GGA-PBEsol gives KIn2F7 (Cmmm) an average volume per atom of 13.7 A^3/atom. Experiment gives KIn2F7 (P21/m) a volume of 14.44 Å³/atom (diffraction).

r2SCAN+rVV10 gives Cs2HgZnF6 (P-6m2) an average volume per atom of 17.6 A^3/atom.

GGA-PBE predicts that MnF2 (P-31m) has an average volume per atom of 13.2 A^3/atom. Experimentally, MnF2 (P42/mnm) has a volume of 13.10 Å³/atom (diffraction).

r2SCAN+rVV10 gives RbF·H2O (Pnma) an average volume per atom of 13.4 A^3/atom.

HSE predicts that BaHf(BO3)2 (R-3c) has an average volume per atom of 13.1 A^3/atom. When BaHf(BO3)2 (R3c) is measured, the volume is 13.00 Å³/atom (295 K, diffraction).

r2SCAN+rVV10 gives Li2SnSiSe4 (I-42m) an average volume per atom of 22.6 A^3/atom.

GGA-PBE predicts that Cs2ZrO3 (Cmcm) has an average volume per atom of 22.4 A^3/atom.

r²SCAN gives Ra2LaBiO6 (C2/m) an average volume per atom of 17.6 A^3/atom.

r2SCAN+U predicts that ScMoBr6 (Pmma) has an average volume per atom of 33.3 A^3/atom.

r2SCAN+rVV10 predicts that AgBiSe2 (P63mc) has an average volume per atom of 27.2 A^3/atom. When AgBiSe2 (R-3m) is measured, the volume is 24.77 Å³/atom (diffraction).

r2SCAN+rVV10 predicts that LiBaBr3 (R-3c) has an average volume per atom of 27.9 A^3/atom.

r²SCAN predicts that KLiS (P213) has an average volume per atom of 23.7 A^3/atom.